Simulation summary

crystal; space group; case; method; remark; result; observed
SnWO5; Pm; -; DFT-r2SCAN; -; "unit-cell parameter a 3.792 Å; unit-cell edge length b 3.781 Å; lattice parameter c 6.696 Å; mass density 6.677 g cm⁻³; mean nearest-neighbour distance 1.893 Å; β angle of the conventional unit cell 97.66 °"; -
ordered CsBr0.5I0.5; P4/mmm; -; RPBE; -; frequency of the lowest Γ-point optical mode (negative values denote imaginary frequencies) 18.47 cm⁻¹; -
Pb4SnS3Te2; I4mm; +3% biaxial strain in the (001) plane; DFT (LDA); -; "strain energy Es 19.57 meV/atom; mean in-plane stress (negative in compression) 3.568 GPa"; -
alpha-cristobalite SiO2; P41212; -; DFT-PBE; -; harmonic mean of the directional hole effective masses 2.117 mₑ; -
beta-NaFeO2-type MgSiN2; -; +6.75% shear strain between [010] and [001]; DFT (LDA); -; calculated energy gap 4.1 eV; unstrained MgSiN2 (wurtzite-type superstructure, orthorhombic, Pna21): band gap = 5.6 eV (powder, X-ray absorption and emission spectroscopy)
ordered LiCd0.5Zn0.5F3; R3; -; SevenNet-l3i5 (machine-learned potential); -; "polycrystalline shear modulus in the Voigt-Reuss-Hill approximation 25.50 GPa; polycrystalline Young's modulus (Hill) 65.88 GPa; stiffness matrix element C11 96.15 GPa; stiffness matrix element C12 42.28 GPa; stiffness matrix element C13 32.19 GPa; stiffness matrix element C33 74.65 GPa"; -
ordered ZnTe0.5Se0.5; P-4m2; -1% biaxial strain in the (100) plane; PET-MAD-S 1.6 (machine-learned potential); -; "strain energy Es 1.746 meV/atom; mean in-plane stress (negative in compression) -1.084 GPa"; -
Ru2PdIrSi2; P-6m2; on the lattice of Ru2PdNiSi2; DFT-PBE; -; density of states N(E) averaged over approximately EF ± 0.2 eV 0.809 states/eV per atom; -
Ta2O5; Pmmn; -1.5% biaxial strain in the (100) plane; DFT-PBEsol; -; "maximum distance from Ta to its first-shell neighbors 2.174 Å; strain along the (100) plane normal 1.058 %"; -
IrSn2; Fm-3m; -; DFT (LDA); -; frequency of the lowest Γ-point optical mode (negative values denote imaginary frequencies) 148.8 cm⁻¹; -
ordered Ba0.5Sr0.5TiO3; Amm2; -; DFT-r2SCAN; -; calculated minimum direct band gap 2.518 eV; Ba0.5Sr0.5TiO3 (alloy, Pm-3m): smallest direct gap = 3.96 eV (film, optical transmittance)
KCuCrN2; P-4m2; on the lattice of KCuWN2; DFT-PBEsol; -; magnetic moment per atom 0.4 μB/atom; -
half-Heusler TaFeSb; -; +1.5% uniaxial strain along [110]; DFT-PBE; -; "frequency of the lowest Γ-point optical mode (negative values denote imaginary frequencies) 169.9 cm⁻¹; orientationally averaged electronic relative permittivity εr,∞ 21.55; directionally averaged long-wavelength refractive index 4.642"; -
AlBNP; P3m1; -; DFT (LDA); -; density of states N(E) averaged over approximately EF ± 0.2 eV 0.209 states/eV per atom; -
GeO2; C2221; +2% biaxial strain in the (001) plane, other dimensions held; HSE06@PBE; -; calculated minimum direct band gap 5.298 eV; unstrained GeO2 (rutile, P42/mnm): band gap = 4.68 eV
Hg2ZnTe3; C2; -; DFT-PBE; -; "polycrystalline shear modulus in the Voigt-Reuss-Hill approximation 10.55 GPa; polycrystalline Young's modulus (Hill) 25.86 GPa; ν (Hill average) 0.225; longitudinal wave velocity of the polycrystalline aggregate 2.008 km s⁻¹; speed of sound (shear waves, polycrystal) 1.196 km s⁻¹"; -
LiOsO3; R-3c; -; DFT-PBEsol; -; atomic volume 10 Å³/atom; -
cubic perovskite KNiF3; -; -1.2% uniaxial strain along [110]; PBEsol+U; -; largest on-site spin moment 1.802 Bohr magnetons; unstrained KNiF3 (perovskite, Pm-3m): ordered moment = 2.2 μB (for Ni)
ordered Hf0.25Zr0.25Ti0.5S2; Cmm2; +2% biaxial strain in the (001) plane; GFN1-xTB (tight binding); -; calculated energy gap 0.3 eV; -
Cd3V2O8; Pmc21; -; PBE+U; -; "unit-cell parameter a 7.016 Å; unit-cell edge length b 5.463 Å; lattice parameter c 10.03 Å"; -
Mg2Cd2Se3Te; P3m1; -; DFT (LDA); without LO-TO splitting; top zone-centre optical mode 317 cm⁻¹; -
In5AlP3As3; P3m1; +1.8% shear strain between [11-20] and [1-100]; PET-OMAD-S (machine-learned potential); -; "strain energy Es 0.882 meV/atom; shear stress τ 0.597 GPa"; -
YSc5In2N8; R3m; +3% uniaxial strain along [11-20]; DFT-PBE; -; calculated energy gap 0.7 eV; -
GaAlO3; R-3; +2.4% biaxial strain in the (10-10) plane; DFT-PBE; -; atomic volume 10 Å³/atom; -